DFT results

EuAl2GaSi [I4mm, #107] by DFT-r2SCAN => average volume per atom 19.4 Å³ per atom
LaRhF6 [R-3, #148] by DFT-PBEsol => average volume per atom 17.5 Å³ per atom
Ta3AlC2 [P63/mmc] by PET-MAD-S 1.6 (machine-learned potential) => minimum optical phonon frequency ω_min at the Γ point (imaginary modes negative) 47.11 cm^-1
MgNb2B6 [P6/mmm, #191] by DFT-PBEsol => enthalpy of formation -0.63 eV per atom
Mg2Cd2Se3S [Imm2, #44] by DFT-r2SCAN (remark: doubtful) => electron effective mass 0.30 m₀
Ga3AlP2Sb2 [P3m1, #156], +2% uniaxial strain along [11-20] by DFT-PBEsol => average volume per atom 24.5 Å³ per atom
Ba2Ag5BiSe3S3 [Cm, #8] by r2SCAN+D3(BJ)-ATM => electron effective mass 0.55 m₀
RbHgScF6 [P312, #149] by SCAN => computed band gap 3.87 eV
Y2AlN [C2/m] by AM05 => D(E) averaged from about 0.4 eV below to about 0.4 eV above E_F 0.549 states/eV per atom
1T-HfS2 by MN12-SX => computed direct gap E_g,dir 2.897 eV
PbSnSSe [P2/m, #10], +1.6% biaxial strain in the (010) plane by SOGGA (remark: without LO-TO splitting) => maximum zone-center phonon frequency (no LO-TO splitting) 203 cm^-1
Rh2Ga2Sn [P-3m1] by MS-PBEl => enthalpy of formation -0.50 eV per atom
SrZnW2O8 [I-4, #82] by DFT-PBEsol => enthalpy of formation -2.22 eV per atom
Ag, +3% biaxial strain in the (111) plane by optB86b-vdW => average volume per atom 17.7 Å³ per atom [experiment: unstrained Ag (Fm-3m): volume = 17.05 Å³/atom (293 K, diffraction)]
ZnSiN2 [R3m, #160], at 20 GPa by PBE0 => computed direct gap E_g,dir 3.311 eV
AuCu2 [C2/m, #12] by EAM (force field) => average volume per atom 13.7 Å³ per atom
YCr2GeSi [I4mm, #107] by PBEsol+DMFT (remark: not the ground state) => largest lasting magnetic moment of any d shell in the paramagnetic regime 1.229 μ_B, max. d-shell μ_inst 2.328 μ_B, ratio of the quasiparticle effective mass to the band mass 2.363
Ta3Rh5 [Amm2] by DFT-PBEsol => intrinsic resistivity at 300 K 50.5 μΩ cm
IrAl [P4/mmm, #123] by OFR2 => D(E) averaged from about 0.4 eV below to about 0.4 eV above E_F 0.356 states/eV per atom
Zr2S [P-3m1, #164] by DFT-PBEsol => intrinsic resistivity at 300 K 38.9 μΩ cm
GaSi5 [P-6m2], on the lattice of GaAl5 by DFT-HSE06 => computed band gap 0.00 eV
Mg3In2O6 [R3m] by SevenNet-l3i5 (machine-learned potential) => G_VRH 45.76 GPa, E_Hill 121.2 GPa, elastic constant C11 194.8 GPa, elastic constant C12 117.9 GPa, elastic constant C13 66.91 GPa, elastic constant C33 163.5 GPa
CdMn2TiO6 [R3, #146], on the lattice of CdMn2SnO6 by DFT-HSE06 => magnetic moment 0.80 μB/atom
zircon-type LuVO4 [I41/amd, #141], at 6 GPa by DFT-HSE06 => computed band gap 4.53 eV [experiment: LuVO4 (I41/amd) at ambient pressure: band gap = 3.76 eV (optical absorption)]
MgZnCdO3 [P1, #1] by MACE-MPA-0+D3(BJ) (machine-learned potential) => average volume per atom 13.3 Å³ per atom
Nb3Mo3RuCu [Pmm2, #25] by DFT-PBEsol => D(E) averaged from about 0.2 eV below to about 0.2 eV above E_F 0.868 states/eV per atom, G_VRH 91.78 GPa, E_Hill 243.6 GPa, VRH Poisson's ratio 0.327, isotropic aggregate V_P 6.043 km/s, polycrystalline shear wave velocity 3.063 km/s
KAlSe2 [I-42d, #122] by DFT (LDA) => average volume per atom 26.6 Å³ per atom
RuCuAl4 [R-3m, #166] by DFT-PBEsol => minimum optical phonon frequency ω_min at the Γ point (imaginary modes negative) 93.84 cm^-1, phonon contribution to the basal-plane electrical resistivity at 300 K 12.24 μΩ cm, ρ_c (phonon-limited, 300 K) 32.85 μΩ cm, λ_e-ph 0.427, mean free path of electrons at 300 K 8.500 nm
TiMo2Pt [Ama2, #40] by DFT-PBEsol (remark: without LO-TO splitting) => maximum zone-center phonon frequency (no LO-TO splitting) 330 cm^-1
NbFePt2 [P4/mmm] by DFT-r2SCAN (remark: without LO-TO splitting) => maximum zone-center phonon frequency (no LO-TO splitting) 201 cm^-1
Pt3S2Se2Te2 [Cm, #8] by DFT-PBEsol => enthalpy of formation -0.39 eV per atom
Gd3Rb2TlS6 [C2/m] by B1WC => magnetic moment 1.75 μB/atom